tetragonal ordered Sn0.8Ge0.2Se in #79; PET-OMAD-S (machine-learned potential) (remark: without LO-TO splitting); ω_max(Γ) 139 cm⁻¹
rhombohedral AlGa2B2Sb5 in #160; DFT (r2SCAN) (remark: without LO-TO splitting); ω_max(Γ) 569 cm⁻¹
tetragonal RuNb2 in #139; DFT (LDA) (remark: without LO-TO splitting); ω_max(Γ) 251 cm⁻¹
Sn5Si2C in P3m1, at 8 GPa; PET-OMAD-S (machine-learned potential) (remark: without LO-TO splitting); ω_max(Γ) 730 cm⁻¹
SC16 GaAs in Pa-3, +2% uniaxial strain along [001]; DFT (PBEsol) (remark: without LO-TO splitting); ω_max(Γ) 245 cm⁻¹ [observed: unstrained GaAs (F-43m): highest zone-centre phonon = 269.1 cm⁻¹ (polycrystal, 295 K, micro-Raman)]
tetragonal Mn2BaSb2 in #139, +2% strain applied along the [100] axis; MACE-MPA-0 (machine-learned potential) (remark: not the ground state; without LO-TO splitting); ω_max(Γ) 167 cm⁻¹
tetragonal Cd2GeO4 (cadmium orthogermanate) in #121; DFT (PBEsol) (remark: without LO-TO splitting); ω_max(Γ) 721 cm⁻¹
tetragonal ZrHf2C2N in #107; PET-OMAD-S (machine-learned potential) (remark: without LO-TO splitting); ω_max(Γ) 615 cm⁻¹